* trigonal As6 Ga1 In5 [P3m1, No. 156]: r²SCAN+D4 theoretical band gap 0.0 eV
* Nb2RuCo3Si4 [P-4m2], at 15 GPa: LDA (VWN) theoretical band gap 0.0 eV
* tetragonal Ni2 Rh1 W1 [I4/mmm, No. 139]: MN15-L theoretical band gap 0.0 eV
* cubic Nb1 O6 Sr2 Zr1 [Fm3̄m, No. 225]: HSE theoretical band gap 0.0 eV
* trigonal ordered In₀.₅Ga₀.₅P₀.₂₅Sb₀.₇₅ [P3m1, No. 156], -2.4% biaxial (0001) strain at constant perpendicular cell length: HSE theoretical band gap 0.0 eV
* hexagonal Al6 Ga2 Rh1 [P6̄2m, No. 189]: HSE03+SOC theoretical band gap 0.0 eV
* cubic Al1 H6 K2 Li1 [Fm3̄m, No. 225]: HSE theoretical band gap 3.5 eV
* Sc2H2IBr3 [P3m1]: sX-LDA theoretical band gap 2.8 eV
* monoclinic Mo3 Ni1 W2 [Cm, No. 8]: HISS theoretical band gap 0.0 eV
* rhombohedral ordered AlP₀.₅As₀.₅ [R3m, No. 160], biaxial ε∥ = -1.6%, (101̄0) plane: DFT-LDA theoretical band gap 1.2 eV
* rhombohedral ordered In₀.₂₅Ga₀.₇₅P₀.₇₅As₀.₂₅ [R3m, No. 160]: M05 theoretical band gap 1.9 eV
* rhombohedral Ba1 N2 Zr1 [R3̄m, No. 166]: r²SCAN+rVV10 theoretical band gap 0.0 eV [measured: Ba1 N2 Zr1 (P4/nmm): band gap = 1.97 eV (polycrystal, optical absorption edge)]
* triclinic C₄H₁₀N₄S₂ [P1̄, No. 2], at a pressure of 4 GPa: rev-vdW-DF2 theoretical band gap 3.2 eV
* triclinic C₁₀H₁₂P₂ [P1̄, No. 2]: r²SCAN+rVV10 theoretical band gap 2.7 eV
* orthorhombic La1 Rh4 Si4 Sm1 [Cmmm, No. 65], biaxial ε∥ = -0.5%, (010) plane: GGA-PBEsol theoretical band gap 0.0 eV
* Al4SnGeTe2 [I-4], +2.4% uniaxial strain along [110]: GGA-PBEsol theoretical band gap 0.7 eV
* Ba2Cd2AsSbF2 [P4mm]: HSE theoretical band gap 1.2 eV
* orthorhombic Co6 Hf2 Sc3 Ta1 [Cmmm, No. 65]: GGA-PBEsol theoretical band gap 0.0 eV
* MgLa3Ce3Sn [P-4m2], +1% biaxial strain in the (110) plane: GGA-PBEsol theoretical band gap 0.0 eV
* tetragonal ordered In₂.₅Ga₀.₅S₄ [I4̄, No. 82]: GGA-PBEsol theoretical band gap 0.0 eV
* Mo₂AlC MAX phase: DFT-LDA theoretical band gap 0.0 eV
* C3Si [Pmma], +4.5% biaxial strain in the (001) plane: WC theoretical band gap 0.5 eV
* tetragonal As2 Pd1 Sr1 Zn1 [I4̄m2, No. 119]: DFT-LDA theoretical band gap 0.0 eV
* rhombohedral Ca6 La1 [R3̄, No. 148]: HSE theoretical band gap 0.0 eV
* monoclinic ordered NiMo₀.₇₅W₀.₂₅Se₄ [C2, No. 5]: r²SCAN theoretical band gap 0.0 eV
* trigonal Pt1 Se6 Sn1 Zr1 [P312, No. 149]: r²SCAN+rVV10 theoretical band gap 0.9 eV
* triclinic Al5 As5 Ga1 Se1 [P1, No. 1]: DFT-LDA theoretical band gap 0.0 eV
* monoclinic ordered Ta₀.₅Nb₀.₅I₃Br [C2, No. 5], uniaxial [010] strain of +0.75%: MN12-SX theoretical band gap 1.1 eV
* monoclinic C₇H₈N₄Te [P2₁, No. 4]: HSE06+D3 theoretical band gap 2.4 eV
* orthorhombic ordered Sn₀.₂₅Ge₀.₇₅Se₀.₇₅Te₀.₂₅ [Amm2, No. 38], +2% biaxial (100) strain at constant perpendicular cell length: r²SCAN0 theoretical band gap 1.1 eV
* monoclinic Ag2 Bi1 K3 Na1 Sb1 [Pm, No. 6], Pm configuration, 48% heteroatomic pairs: MN12-SX (remark: doubtful: a label or description may not fit the structure that was computed) theoretical band gap 1.3 eV
* MnPdP [Pmmn], spins up-up-down-down: MS-PBEl theoretical band gap 0.0 eV